DFT results

hybrid DFT (HSE06) run on TiLi2N2(11-20) slab (P-3m1), film 6.1 angstroms in thickness finished: electron affinity = 1.60 eV
mBEEF run on Pt7Ag6 (R-3m) finished: calculated bandgap energy = 0.00 eV
r2SCAN-L run on Al4AuPd3Ca4Ge4 (R3m) finished: calculated bandgap energy = 0.00 eV
DFT (r2SCAN) run on Ni5Cu3 (R-3m), neutral Ni vacancy (site 2 of 3), 32-atom cell finished: average nearest-neighbor outward relaxation at the defect site = -0.020 Å, maximum host-atom displacement = 0.044 Å
PET-MAD-S 1.6 (machine-learned potential) run on MgY2ZnCd3 (Cm) finished: incompressibility = 58 GPa
DFT (r2SCAN) run on Zn2Ga (I4/mmm), neutral N interstitial, 27-atom cell, Ga-rich finished: formation energy = 2.01 eV
DFT (r2SCAN) run on Sn2Au2Sr(100) slab (P4/nmm), film 7.0 angstroms in thickness finished: mean NN distance = 2.884 Å, distance between the top and bottom atomic planes of the slab = 5.291 Å, shortest nearest-neighbor distance = 2.705 Å
HSE06+D3(BJ) run on VMgI4 (R-3m) finished: calculated largest Eg near the Fermi energy = 3.653 eV, calculated E_gap (HOMO-LUMO) = 3.653 eV, maximum local spin moment = 2.838 μ_B
DFT (r2SCAN) run on TiZr3S4Se4, free-standing 2D crystal (remark: doubtful) finished: electron affinity = 5.38 eV
OFR2 run on NaO (disodium peroxide) (P-6m2) finished: volume per atom = 12.4 Å³ per atom [experiment: NaO (P-62m): volume 12.48 Å³/atom (diffraction)]
DFT (PBEsol) run on ordered AlP0.5As0.5(11-20) slab (P-6m2), film 5.5 angstroms in thickness (remark: doubtful) finished: electronic DOS in a window of about ±0.2 eV centered on the Fermi energy = 0.194 states/eV per atom
DFT (r2SCAN) run on Zn7Ag5La(100) slab (C2), film 4.6 angstroms in thickness finished: workfunction = 4.11 eV